Simulation summary

With HSE06@PBE, we obtain for Ge3SnSi2N8 (Pm) a calculated VBM–CBM gap of 3.40 eV.

Calculations on a (100) film of ZrO2 (~7 Å thick, outermost O replaced by Se) with HSE06@PBE (remark: doubtful: the step to a band edge, which was taken from another method's bands, may not hold here) yield a calculated VBM–CBM gap of 1.23 eV.

With DFT (LDA), we obtain for a sheet of ordered GaTe0.5Se0.5 (P63mc) (1 monolayer) a calculated VBM–CBM gap of 1.22 eV. When GaTe0.5Se0.5 (alloy, monoclinic, C2/m) is measured, the band gap is 1.8 eV (nanostructure, photoluminescence).

With MS2, we obtain for a sheet of Sr2SbPSe6 a calculated VBM–CBM gap of 2.14 eV.

Calculations on the In2Al2S5O (100) surface (C2) (film thickness 18.1 Å) with HSE06@PBE yield a calculated VBM–CBM gap of 1.83 eV.

Calculations on zinc-blende CdS with WC yield a calculated VBM–CBM gap of 1.15 eV. In experiments on it, the band gap is 2.4 eV (zincblende, 300 K, direct).

With DFT-r2SCAN, we obtain for a (100) film of YMnAl (thickness ≈ 10 Å, indices referred to the ordered cell, Pb substituted for the outermost Al) a calculated VBM–CBM gap of 0.00 eV.

Calculations on Ga5Al3N3As5 (P3m1) with DFT-PBE yield a calculated VBM–CBM gap of 0.00 eV.

Calculations on the hcp Li (0001) surface (P63/mmc) (film thickness 10.2 Å) with DFT-PBE yield a calculated VBM–CBM gap of 0.00 eV. Measurements on bulk Li (phase not stated) find a band gap of 0 eV (a metal, no gap).

With DFT-PBE, we obtain for CsCdBr3 (P63/mmc) a calculated VBM–CBM gap of 2.88 eV. Experimentally, it has an optical gap of 4.1 eV (experimental value quoted from earlier work).

With DFT-PBE, we obtain for Ta2Mo (Fmmm) a calculated VBM–CBM gap of 0.00 eV.

Calculations on the In2GaAs3 (11-20) surface (P3m1) (film thickness 6.3 Å) with PBE+D3 yield a calculated VBM–CBM gap of 0.41 eV.

With WC, we obtain for InGaSSe (R3m) a calculated VBM–CBM gap of 0.46 eV.

Calculations on HfZrSn4S8Se4 (Cm) with DFT-HSE06 yield a calculated VBM–CBM gap of 1.31 eV.

Calculations on the A-La2O3 (11-20) surface (film thickness 3.9 Å) with HSE06@PBE yield a calculated VBM–CBM gap of 4.06 eV. In the lab, bulk La2O3 (P-3m1) shows a band gap of 6.0 eV.

Calculations on the (010) surface plane of scotlandite (PbSO3) (film thickness 5.4 Å) with HSE06@PBE yield a calculated VBM–CBM gap of 4.44 eV.

Calculations on SnSi2O6 (C2) with HSE06@PBE yield a calculated VBM–CBM gap of 5.06 eV.

With WC, we obtain for the (11-20) surface of CSi3 (P3m1) (10.1 Å film) a calculated VBM–CBM gap of 0.00 eV.

With HSE06@PBE, we obtain for a sheet of 1T-HfS2 (P-3m1) (2-layer-thick film) a calculated VBM–CBM gap of 2.16 eV. Experimentally, bulk HfS2 (P-3m1) has a band gap of 2.0 eV (indirect).

With DFT-HSE06, we obtain for TiO2 (P6222) a calculated VBM–CBM gap of 5.00 eV. Experiment gives TiO2 (phase not stated) a band gap of 3.2 eV.

With DFT-r2SCAN, we obtain for Bi2Te2Se (R3m) a calculated VBM–CBM gap of 0.59 eV. Experimentally, Bi2Te2Se (tetradymite, rhombohedral, R-3m) has a band gap of 0.26 eV (powder, 300 K, diffuse reflectance FT-IR).

With DFT (LDA), we obtain for As2Se3 (C2/m) a calculated VBM–CBM gap of 0.55 eV. Experiment gives As2Se3 (amorphous) an optical gap of 1.76 eV (Tauc plot).

Calculations on Na3AsP2H18 (P-3m1) with DFT-HSE06 (remark: doubtful: the step to a band edge, which was taken from another method's bands, may not hold here) yield a calculated VBM–CBM gap of 0.88 eV.

Calculations on the (100) surface of stishovite (SiO2) (P42/mnm) (12.6 Å film) with HSE06@PBE yield a calculated VBM–CBM gap of 6.68 eV. In the lab, bulk SiO2 (P42/mnm) shows an optical gap of 8.75 eV (single crystal, 290 K, optical absorption threshold).

Calculations on Si6Ge2CSn3 (Cm) with DFT-PBE yield a calculated VBM–CBM gap of 0.00 eV.

With PW91, we obtain for the ZnAl2 (10-10) surface (P-3m1) (film thickness 14.5 Å) a calculated VBM–CBM gap of 0.00 eV.

With DFT (LDA), we obtain for a sheet of InGaSeTe (R3m) (3 layers) a calculated VBM–CBM gap of 0.57 eV.

Calculations on Ag3Pt (Pm-3m) with DFT (LDA) yield a calculated VBM–CBM gap of 0.00 eV.

With HSE06@PBE, we obtain for Zn2GeS4 (I-42m) a calculated VBM–CBM gap of 3.52 eV.

Calculations on a sheet of ordered InSe0.5S0.5 (Cm) (1 monolayer) with PBE+D3 yield a calculated VBM–CBM gap of 1.73 eV.

Calculations on TiSiGe (Fdd2) with DFT (LDA) yield a calculated VBM–CBM gap of 0.00 eV.

Calculations on YAl4N5 (C2/m) with DFT-PBEsol yield a calculated VBM–CBM gap of 1.75 eV.